DFT results

MN12-SX gives calcium molybdate (Cmcm, No. 63) a calculated band gap of 5.51 eV. In the lab, CaMoO4 (I41/a) shows a band gap of 4.76 eV (single crystal, optical absorption edge).
PBEsol+D3 gives LiLa2CuO2S2 (P-4m2, No. 115) (biaxially strained by -1.6% in the (100) plane) a calculated band gap of 1.96 eV.
TASK predicts that LiGeNO (R3m, No. 160) has a calculated band gap of 3.77 eV.
evGW@r2SCAN gives InGa2AlSb4 (P-42m, No. 111) (biaxially strained by +2% in the (001) plane) a calculated band gap of 0.61 eV.
HSE predicts that NbWTiO9 (P3m1, No. 156) (same cell size and shape as NbWIrO9) (remark: doubtful) has a calculated band gap of 0.22 eV.
HSE predicts that BaSrCaFeO5 (Imm2, No. 44) (under 2 GPa pressure) has a calculated band gap of 0.00 eV.
HSE06+D3(BJ) predicts that SbO2At (Cmcm, No. 63) (biaxially strained by +1% in the (001) plane) has a calculated band gap of 0.00 eV.
HSE predicts that Mn2CoGe (F-43m, No. 216) (under uniaxial strain of +1.5% in the [001] direction) has a calculated band gap of 0.00 eV.
AM05 predicts that AgK2Rb2F5 (C2/m) has a calculated band gap of 2.83 eV.
rVV10 gives WMoSSe3 (Pmn2_1, No. 31) a calculated band gap of 0.80 eV.
r2SCAN+SOC predicts that ZrFe2Ga (Fm-3m, No. 225) (same cell size and shape as TiFe2Ga) has a calculated band gap of 0.00 eV.
DD-r2SCANH gives Ba2SeH2 (P-3m1) (at 2 GPa) a calculated band gap of 3.68 eV.